First-principles data

Mg3Te2I2 (space group P-3m1) by r²SCAN+rVV10 → G-modulus 15 GPa, Young's modulus (Y) 38 GPa
AlZnRb2As2Br (space group I-4m2), temperature: 300 by r²SCAN → phonon thermal conductivity κph in the direction where it is highest, from the Boltzmann equation with r2SCAN at 300 K 1.89 W/(m K), κL (avg., isotopically pure, 300 K, r2SCAN-BTE) 1.45 W/(m K), Γ_4ph/Γ_total of heat-carrying phonons (r2SCAN, 300 K) 24 %, mean free path above which phonons carry half of the heat at 300 K (Boltzmann transport, r²SCAN) 6.1 nm, lattice thermal conductivity along the a axis at 300 K from the Boltzmann transport equation with r2SCAN 1.89 W/(m K), b-axis lattice thermal conductivity at 300 K from the Boltzmann transport equation with r2SCAN 1.89 W/(m K)
rubidium iron oxide RbFeO2 (space group P4_12_12) by r²SCAN+U → largest site-resolved magnetic moment 3.67 Bohr magnetons, saturation magnetisation μ_0M_s 0.00 T, FM stabilisation energy against the most favourable competing order -337 meV per magnetic atom; vs experimental value: RbFeO2 (Pbca): ordered moment = 3.925 μB (for Fe, neutron powder diffraction)
barium tungsten nitride Ba3WN4 (space group I-43m) by the Bethe-Salpeter equation (on r²SCAN's bands, from G0W0's gap) → calculated lowest dipole-allowed excitonic transition energy (using the G_0W_0 gap) 2.80 eV